| Formula | Symmetry | Case | Method | Result | experiment |
|---|---|---|---|---|---|
| CsVN$_{2}$ | C2/c, #15 | - | r2SCAN | ρ$_{calc}$ 3.86 g/cm^3; energy relative to the most stable decomposition products 134 meV per atom; cohesion energy 4.56 eV atom⁻¹ | - |
| HfZrO4 | I-4m2 | temperature: 300 | r2SCAN | κ$_{L}$ along c at room temperature (r2SCAN-BTE) 6.89 W/(m K) | - |
| SnO | P$\bar{4}$3n, #218 | - | r2SCAN+rVV10 | V/N 18.9 A^3/atom | SnO (P4/nmm): volume 17.48 Å³/atom (diffraction) |
| AlNbO$_{3}$ | C2/m, #12 | - | r2SCAN | E$_{form}$ -2.89 eV atom⁻¹ | - |
| MoO$_{2}$ | I4$_{1}$/a, #88 | - | r2SCAN | net magnetization 0.00 μ_B/atom | - |
| RuRh3In4 | Im-3m | - | PBEsol | electrical resistivity at 300 K 3.9 μΩ cm | - |
| Ni5MnTi2O12 | R3 | - | r2SCAN+U | bulk elastic modulus 205 GPa | - |
| Zn$_{6}$Sn$_{5}$Sb$_{12}$ | I$\bar{4}$3m, #217 | - | r2SCAN | net magnetization 0.00 μ_B/atom | - |
| ZnO | P4$_{2}$/mnm, #136 | - | r2SCAN | percentage of the positive CTE contribution offset by negative-Grüneisen modes at room temperature (r2SCAN) 40 %; fully quasi-harmonic mean linear thermal expansivity at room temperature computed with r2SCAN 3.4 10⁻⁶/K | ZnO (P63mc): linear thermal expansion coefficient 3 10⁻⁶/K (ceramic, 298 K, 0.5% porosity) |
| InBi$_{2}$ | P$\bar{3}$m1, #164 | - | LDA | net magnetization 0.00 μ_B/atom | - |
| KLiO$_{2}$ | P6$_{3}$/mmc, #194 | - | HSE06, on the structure from r2SCAN | high-frequency dielectric constant (HSE06) 2.49 | - |
| NaV$_{4}$O$_{10}$F | Fmm2, #42 | temperature: 300 | Boltzmann equation in PET-MAD, on a structure that the potential relaxed and DFT didn't | Tr(κ$_{L}$)/3 at room temperature (BTE, ML interatomic potential) 1.57 W/(m K); lattice thermal conductivity (LTC) along the highest-LTC direction, MLFF-based BTE, 300 K 2.32 W/(m K); phonon thermal conductivity κ$_{ph}$ in the direction where it is lowest, from the Boltzmann equation with an ML potential at room temperature 0.73 W/(m K); κ$_{L}$,max/κ$_{L}$,min at room temperature (MLIP, BTE) 3.15; directionally averaged lattice thermal conductivity κ$_{L}$ of the isotopically pure crystal at room temperature from the phonon BTE with an ML potential 1.57 W/(m K); MLIP-BTE average phonon linewidth normalized by frequency at room temperature 6.30 % | - |